Computed values

optB86b-vdW predicts that WTaB4 (P-6m2, No. 187) has a density of states within about 0.4 eV of the Fermi level of 0.230 states/eV per atom.
SevenNet-0 (machine-learned potential) gives TiNb3Ru4 (P4/mmm) a lowest optical phonon at the zone centre (negative if imaginary) of 51.19 cm⁻¹.
vdW-DF-cx predicts that Ti3TaSi3Ge (Pm, No. 6) has a formation energy of -0.47 eV/atom.
PBE+U predicts that PtCr5Sr6O18 (P3m1, No. 156) has a volume of 12.4 Å³/atom.
PBE+D3 predicts that InGa3AlAs5 (C2) (C2 order with 50% unlike pairs) (remark: doubtful: it includes the strain energy of another functional's geometry) has a formation energy of -0.35 eV/atom.
SevenNet-l3i5 (machine-learned potential) predicts that ordered Ta0.75Nb0.25C (Pm-3m, No. 221) (+1.6% biaxial strain in the (001) plane) (remark: without LO-TO splitting) has a highest zone-center phonon of 541 cm-1.
SevenNet-l3i5 (machine-learned potential) predicts that wurtzite indium phosphide has a volume of 26.5 Å³/atom. In the lab, InP (F-43m) shows a volume of 25.41 Å³/atom (diffraction).
PET-MAD-S 1.6 (machine-learned potential) predicts that Al2Mg3O6 (R3m, No. 160) (+1.6% biaxial strain in the (0001) plane) has a volume of 10.7 Å³/atom.